DFT results

compound & space group & system & theory & total (electronic + ionic) dielectric constant & lab value \\
\hline
AlInN2 & R-3m, No. 166 & uniaxial strain ε = +2.25% along [0001] & LDA & 30 & - \\
HfSnO4 & Cmmm, No. 65 & under biaxial strain of +2% in the (001) plane & LDA & 18 & - \\
Zn2SSe & R3m, No. 160 & - & PBE & 10 & - \\
trigonal potassium hexafluorogermanate & - & uniaxial ε_[0001] = +1.5%, ε⊥ = 0 & PBEsol & 8 & - \\
Cs2TiCl3Br3 & R3m, No. 160 & pressurized to 1.5 GPa & PBEsol & 7 & - \\
Cs3Cl2Br & Immm & - & PBE & 6 & - \\
KLaO2 & R-3m, No. 166 & - & LDA & 17 & - \\
hexagonal La2O3 & P-3m1 & +2% uniaxial strain along [0001], other dimensions held & PBE & 34 & unstrained La2O3 (hexagonal, P-3m1): static permittivity = 30 \\
TiO2 (titanium dioxide) & P4_2/mnm, No. 136 & at the lattice parameters of GeO2 & PBEsol & 84 & unstrained TiO2 (rutile, P42/mnm): static permittivity = 85 (ceramic, 99.5% TiO2) \\
15R-silicon carbide & - & under biaxial strain of +1% in the (0001) plane & PBEsol & 11 & unstrained SiC (15R, R3m): static permittivity = 9.7 (in the basal plane) \\
AlN & F-43m & -0.8% biaxial strain in the (001) plane & PBE & 9 & AlN (F-43m): static permittivity = 8.07 (film, from the ellipsometric dielectric function) \\
ilmenite-type magnesium metagermanate & R-3, No. 148 & - & LDA & 10 & MgGeO3 (Pbca): static permittivity = 6.8 (polycrystal, microwave dielectric measurement) \\